{"formula": "ZnInGa", "sg": "F-43m", "xc": "DFT-r2SCAN", "volume [Å³/atom]": 20.7}
{"formula": "K2NpSbO6", "sg": "Fm-3m, #225", "xc": "DFT-r2SCAN", "volume [Å³/atom]": 14.1}
{"formula": "CaCrO(AsO4)", "sg": "P212121, #19", "xc": "r2SCAN+U", "volume [Å³/atom]": 12.0}
{"formula": "NaAg2PSe4", "sg": "I-42m, #121", "xc": "r2SCAN+rVV10", "volume [Å³/atom]": 24.8}
{"formula": "PtAu2Sn6", "sg": "P-31m", "xc": "DFT-r2SCAN", "volume [Å³/atom]": 25.2}
{"formula": "HgC4N2H4Cl2", "sg": "C2/m, #12", "xc": "r2SCAN+rVV10", "volume [Å³/atom]": 12.8, "observed": "volume 13.67 Å³/atom (293 K, diffraction)"}
{"formula": "Yb8Ge3Sb5", "sg": "I4/mmm, #139", "xc": "r2SCAN+rVV10", "volume [Å³/atom]": 26.4, "observed": "volume 26.93 Å³/atom (293 K, diffraction)"}
{"formula": "Mn2MoO6", "sg": "P42/mnm, #136", "xc": "r2SCAN+U", "volume [Å³/atom]": 10.3}
{"formula": "Ag2CuZnCl6", "sg": "P1, #1", "xc": "DFT-r2SCAN", "volume [Å³/atom]": 23.6}
{"formula": "CaLa4Ru2", "sg": "P21/m", "xc": "DFT-r2SCAN", "volume [Å³/atom]": 31.8}
{"formula": "Y6Bi3SbTe2", "sg": "C2/m, #12", "xc": "r2SCAN+rVV10", "volume [Å³/atom]": 30.2}
{"formula": "C2H6ClN5", "sg": "P212121, #19", "xc": "r2SCAN+rVV10", "volume [Å³/atom]": 9.7, "observed": "volume 10.23 Å³/atom (293 K, diffraction)"}